Formula; Space group; Case; Theory; Result; lab value
ordered Ge0.5Sn0.5O2; Cmmm, No. 65; -; r2SCAN+rVV10; calculated lowest direct band-gap energy E_dir 1.827 eV; -
GaPbIO6; P312, No. 149; -; DFT-PBEsol; calculated lowest direct band-gap energy E_dir 1.996 eV; -
h-BN; P63/mmc; +1.5% shear strain between [0001] and [1-100]; rev-vdW-DF2; calculated lowest direct band-gap energy E_dir 4.555 eV; BN (hexagonal (h-BN), P63/mmc): smallest direct gap 6.4 eV (film, 300 K, photocurrent spectroscopy)
ordered Cd0.6Zn0.4S0.2Te0.8; Imm2, No. 44; -; DFT-HSE06; "calculated lowest direct band-gap energy E_dir 1.552 eV; reciprocal of the direction-averaged inverse hole effective mass 0.287 m_e"; -
NaTaOCl4; C2, No. 5; -2.4% biaxial strain in the (100) plane; HSE06+D3(BJ); "calculated lowest direct band-gap energy E_dir 4.055 eV; elastic strain energy 10.46 meV atom⁻¹; mean in-plane stress (negative in compression) -3.835 GPa"; -
LuSi2NbO8; I-4m2; -; revTPSS; calculated lowest direct band-gap energy E_dir 2.967 eV; -
Li4CuNBrCl; Imm2, No. 44; -0.5% biaxial strain in the (010) plane; GW (G0W0@r2SCAN); calculated lowest direct band-gap energy E_dir 2.078 eV; -
Cs2NaInI4; P2/m; +3% biaxial strain in the (001) plane, other dimensions held; r2SCANh; calculated lowest direct band-gap energy E_dir 3.778 eV; -
BaCO3; R3m, No. 160; -0.5% biaxial strain in the (0001) plane; DFT-HSE06; "calculated lowest direct band-gap energy E_dir 6.435 eV; elastic strain energy 0.300 meV atom⁻¹; mean in-plane stress (negative in compression) -0.523 GPa"; -
AlTaO4; Cmmm, No. 65; on the lattice of GaTaO4; TASK; calculated lowest direct band-gap energy E_dir 3.127 eV; -
HgBr; I4/mmm, No. 139; -; M06-SX; calculated lowest direct band-gap energy E_dir 3.853 eV; -
ZrPtSSe3; P3m1, No. 156; +1.5% biaxial strain in the (0001) plane; r2SCAN+rVV10; calculated lowest direct band-gap energy E_dir 0.779 eV; -
Rb2Mg2SbBi; P4mm; -; RS-DDH; calculated lowest direct band-gap energy E_dir 1.350 eV; -
NaBrF2; P63/mmc, No. 194; -1% uniaxial strain along [0001]; rSCAN; calculated lowest direct band-gap energy E_dir 1.901 eV; -
AcInSe2; P21/m, No. 11; -; DFT (LDA); calculated lowest direct band-gap energy E_dir 1.514 eV; -
MgMoN2; P63/mmc, No. 194; +1% biaxial strain in the (0001) plane; HSE12; calculated lowest direct band-gap energy E_dir 2.640 eV; -